First-principles data

| Formula | Space group | Case | measured | Functional | Remark | Result |
|---|---|---|---|---|---|---|
| ordered Cd0.5Zn0.5S0.5Se0.5 | R3m, No. 160 | (11-20) surface plane, 8.0 Å film | - | PET-OMat-S (machine-learned potential) | - | surface formation energy 0.20 J/m² |
| Br2 Cs2 I4 Pb1 Sn1 | Pmmm, No. 47 | - | - | HSE03 | doubtful: it includes the strain energy of another functional's geometry | energy relative to the composition-weighted average of Cs2PbSnBr6 and Cs2PbSnI6 in their P4/mmm forms 16.72 meV per atom |
| ordered MoS1.5Se0.5 | Cm, No. 8 | - | MoS1.5Se0.5 (alloy, P63/mmc): optical gap 1.79 eV (1 layer, photoluminescence) | r²SCAN | - | theoretical bandgap 0.93 eV |
| IrO2 | P42/mnm | (100) surface, 9.1 Å film | - | r2SCAN+rVV10 | - | density of states within about 0.2 eV of the Fermi energy 0.696 states/eV per atom |
| HfZr4N5 | C2/m | neutral Zr vacancy (site 1 of 2), 30-atom cell, from the pure elements | - | PET-MAD-S 1.6 (machine-learned potential) | - | defect formation enthalpy ΔHf 2.42 eV |
| low cristobalite (SiO2) | - | (001) surface plane, 8.8 Å film | SiO2 (amorphous): mean surface energy 0.259 J/m² (296 K, surface enthalpy, dried precipitated silica gel, heat of solution calorimetry) | r²SCAN | doubtful: it includes the strain energy of another functional's geometry | surface formation energy 2.18 J/m² |
| Ti2SiO6 | C2 | - | - | PBEsol | - | volumetric mass density 2.302 g/cc; average distance from each atom to its closest neighbor 1.707 Å; lattice parameter a 9.351 Å; unit-cell edge length b 5.611 Å; lattice parameter c 6.043 Å; cell angle beta (conventional cell) 90.38 degrees |
| C1 N1 Ta2 | P3m1, No. 156 | - | - | PET-OMAD-S (machine-learned potential) | - | E_form -0.46 eV/atom |
| Sn2Si3C4Ge | Cm | neutral C vacancy (site 2 of 4), 30-atom cell | - | PBEsol | - | maximum host-atom displacement Δr_max 0.197 Å |
| Bi1 Sb3 Se2 Te4 | Cm, No. 8 | isolated sheet, 1 layer | - | LDA | - | E_vac − E_VBM 5.25 eV |
| C3 Ge2 | R3m, No. 160 | isolated sheet, 1 layer | - | rev-vdW-DF2 | doubtful | workfunction 4.80 eV |
| Cd4 Pb1 S5 | C2/m, No. 12 | (010) surface plane, 7.8 Å film | - | r²SCAN | - | theoretical bandgap 1.19 eV |
| xenotime YPO4 | I41/amd | - | optical gap 8.55 eV (powder, 7 K, exciton peak in VUV luminescence excitation spectrum) | r2SCAN+rVV10 | - | theoretical bandgap 6.60 eV |
| clinopyroxene MgGeO3 | C2/c, No. 15 | - | a = 9.604, b = 8.937, c = 5.16 Å (298 K, X-ray powder diffraction, on the paper's own axes) | PBE | - | lattice parameter a 9.736 Å; unit-cell edge length b 9.071 Å; lattice parameter c 5.234 Å; cell angle beta (conventional cell) 101.2 degrees |
| Mg1 O3 Si1 | C2/m, No. 12 | (100) surface plane, 10.3 Å film | - | PBEsol | - | EA 3.34 eV |
| ordered Zn2.5Cd0.5WN4 | P1, No. 1 | - | - | LDA | - | electron effective mass m* 0.81 m_e |
| Pb2 Pd1 | I4/mcm, No. 140 | (101) surface plane, 4.4 Å film | - | PBEsol | - | workfunction 4.14 eV |
| S1 Sn1 | Pnma, No. 62 | - | volume 24.54 Å³/atom (diffraction) | PBEsol | - | average volume per atom 23.5 A^3/atom |
| Cu1 Sb1 Sr1 | P6_3/mmc, No. 194 | tin-on-antimony substitution (Sn_Sb), 1 in 8 | - | r²SCAN | - | density of states within about 0.4 eV of the Fermi energy 0.127 states/eV per atom |
| Cd1 O1 S3 Zn3 | Amm2, No. 38 | - | - | PBEsol | - | highest Gamma-point phonon wavenumber of the calculated cell 409.0 1/cm; energy relative to the composition-weighted average of CdZn3O4 and CdZn3S4 in their Amm2 forms 98.19 meV per atom |
| orthorhombic PtSi | Pnma | (001) surface, 5.9 Å film | - | PBEsol | - | surface formation energy 1.70 J/m² |
| O4 Si1 Zr1 | I4_1/amd, No. 141 | (110) surface plane, 4.7 Å film | bulk O4 Si1 Zr1 (body-centred tetragonal, I41/amd): band gap 6.5 eV (approximate experimental value) | PBEsol | - | theoretical bandgap 3.95 eV |
| Mo1 S3 Te1 V1 | Pm, No. 6 | isolated sheet, 1 layer | - | PBE+D3(BJ) | - | maximum local spin moment 0.000 μB |
| alpha-TiCl3 | R-3 | sheet, 1 layer | - | rev-vdW-DF2 | - | E_form -1.73 eV/atom |